Simulation summary

AgCd2GaS4 (Pmn2_1, no. 31)
functional: PBE0
lattice constant a: 8.204 Å
lattice constant b: 6.940 Å
lattice constant c: 6.636 Å
expt.: a = 8.139, b = 6.939, c = 6.601 Å (293 K, diffraction, on the paper's own axes)

HfAu3 (Pmmn, no. 59)
functional: BLYP
lattice constant a: 4.953 Å
lattice constant b: 6.302 Å
lattice constant c: 5.015 Å

β-SrCN2
functional: MS2
lattice constant a: 3.971 Å
lattice constant c: 15.097 Å
expt.: a = 3.973, c = 15.028 Å (293 K, diffraction)

perovskite NaOsO3
functional: SCAN
lattice constant a: 5.354 Å
lattice constant b: 7.530 Å
lattice constant c: 5.289 Å
expt.: a = 5.383, b = 7.576, c = 5.324 Å (powder, X-ray diffraction at ambient conditions, on the paper's own axes)

rock-salt RbF (Fm-3m)
functional: MS2
lattice constant a: 5.627 Å
expt.: a = 5.63 Å (NaCl structure, x-ray diffraction)

rutile RuO2
functional: r²SCANh
lattice constant a: 4.499 Å
lattice constant c: 3.107 Å
expt.: a = 4.52, c = 3.12 Å (C4 (rutile) type)

B2 ScRh (Pm-3m, no. 221)
functional: r²SCAN0
lattice constant a: 3.197 Å
expt.: a = 3.204 Å (CsCl type)

Cd12Ge17B8O58 (P-4, no. 81)
functional: MS2
lattice constant a: 14.945 Å
lattice constant c: 4.713 Å
expt.: a = 14.928, c = 4.697 Å (293 K, diffraction)

LiSrAlF6 (P-31c, no. 163)
functional: DFT (LDA)
lattice constant a: 4.968 Å
lattice constant c: 10.109 Å
expt.: a = 5.084, c = 10.21 Å (LiCaAlF6 type)

rocksalt SmS (Fm-3m, no. 225), 4f electrons treated as valence
functional: r²SCAN0
lattice constant a: 5.998 Å
expt.: a = 5.97 Å (rock salt, semiconducting state)

rocksalt CaSe (Fm-3m, no. 225)
functional: DFT-PBEsol
lattice constant a: 5.869 Å
expt.: a = 5.91 Å (rocksalt)

Ca4GdO(BO3)3 (Cm, no. 8)
functional: r²SCAN+D4
lattice constant a: 8.056 Å
lattice constant b: 15.953 Å
lattice constant c: 3.544 Å
cell angle β: 101.28 degrees
expt.: a = 8.105, b = 16.032, c = 3.56 Å (295 K, powder XRD, on the paper's own axes)